compound	symmetry	case	experimental value	theory	remark	result
In2PdSc	Cmcm, no. 63	(001)-oriented surface, t_film = 10.9 Å	-	r²SCAN	-	mean nearest-neighbour (NN) spacing 2.793 Å; film thickness (nucleus to nucleus) 9.992 Å; min. internuclear distance 2.684 Å
Au2I4RbTl	I222, no. 23	-	-	SCAN+rVV10	doubtful: it includes the strain energy of another functional's geometry	formation enthalpy -0.77 eV/atom
ordered Sn0.125Ge0.875	C2/m, no. 12	neutral germanium on the tin site (Ge_Sn), 32-atom supercell, Ge-rich conditions	-	HSE	doubtful: it includes the strain energy of another functional's geometry	formation enthalpy 0.09 eV
NiPd8Pt3	P1, no. 1	-	-	SevenNet-l3i5 (machine-learned potential)	-	V/N 15.2 Å³ per atom
GeHgSe	P2_1/m, no. 11	(010)-oriented surface, t_film = 5.9 Å	-	GGA-PBEsol	-	E_vac − E_CBM 3.97 eV
MoNb2Ti	F-43m, no. 216	-	-	r²SCAN	-	V/N 16.9 Å³ per atom
TaCoNiSi3	R3m	-	-	r²SCAN	doubtful: the average over energy may be far from the value at the Fermi level itself, and can even change the other way	density of electronic states g(E) within roughly 0.4 eV on either side of the Fermi level 0.211 states/eV per atom
CuPd9Pt2	P4/mmm, no. 123	neutral copper on the platinum site (Cu_Pt), relative to the pure elements, supercell of 48 atoms	-	PET-MAD-S 1.6 (machine-learned potential)	-	formation enthalpy -0.09 eV
In2BiSe3S	C2/m	-	-	r²SCAN	-	formation enthalpy -0.52 eV/atom
C2CrO6Rb	R-3, no. 148	-	-	evGW0@r2SCAN	-	calculated widest gap in the density of states around EF 5.908 eV; calculated E_LUMO − E_HOMO 5.908 eV
CaZn2Sb2	Amm2	(110) surface, 12.2 Å film	-	HSE	doubtful: the cells may differ in a second way, such as a distortion that only some of them made, so their differences needn't come from the stated change	ionization potential (IP) 4.48 eV
BiInMg14	P4/mmm, no. 123	neutral interstitial magnesium (Mg_i), 32-atom supercell	-	HSE	-	density of electronic states g(E) within roughly 0.4 eV on either side of the Fermi level 0.359 states/eV per atom
Ru3GeSi2	P4/mmm	-	-	GGA-PBEsol	-	V/N 12.7 Å³ per atom
BaMo2O6	P-31m, no. 162	-	-	GGA-PBEsol	-	formation enthalpy -2.30 eV/atom
NaCdAs	F-43m	(110) surface, 4.6 Å film	-	SCAN+rVV10	doubtful: it includes the strain energy of another functional's geometry	surface energy γ 0.42 J m⁻²
Ru5V3	Pbam, no. 55	(100)-oriented surface, t_film = 5.2 Å	-	vdW-DF-C09	-	calculated E_gap 0.00 eV
ordered TiBr0.5I2.5	Amm2, no. 38	substitutional sulfur on the iodine site (S_I) (site 2 of 3), 1-in-20 replacement	-	rVV10	-	density of electronic states g(E) within roughly 0.4 eV on either side of the Fermi level 0.691 states/eV per atom; electron spin polarization in an energy window around EF 4.42 %; total spin moment ms of the cell 0.965 μB; largest local spin magnetic moment μ_spin 0.259 μB
PtNi4Cu4	I4/mmm	(100) surface, 7.6 Å film	-	GGA-PBEsol	-	surface energy γ 2.37 J m⁻²
ScGaMgO4	R3m	-	-	r²SCAN	-	a-axis lattice constant 3.304 Å; lattice constant c 25.06 Å
Fe4Pt5	I4/mmm	-	-	r2SCAN+rVV10	-	density of electronic states g(E) within roughly 0.2 eV on either side of the Fermi level 0.784 states/eV per atom; electron spin polarization in an energy window around EF -55.76 %; largest local spin magnetic moment μ_spin 3.345 μB
cubic KO3Ta	-	substitutional arsenic on the tantalum site (As_Ta), 1-in-8 replacement	undoped KO3Ta (Pm-3m): band gap = 3.55 eV (295 K, spectroscopic ellipsometry)	vdW-DF-cx	-	calculated widest gap in the density of states around EF 1.422 eV; calculated E_LUMO − E_HOMO 1.422 eV
SrLa2P	Cm	neutral P vacancy, 36-atom cell	-	GGA-PBEsol	-	density of electronic states g(E) within roughly 0.4 eV on either side of the Fermi level 1.382 states/eV per atom
inverse Heusler CoFe2Ge	-	substitutional manganese on the cobalt site (Mn_Co), 1-in-8 replacement	-	r²SCAN	-	ΔE_sub 0.18 eV
S4SnTe	Pmn2_1, no. 31	isolated sheet, 3L	-	TPSS	-	ionization potential (IP) 5.93 eV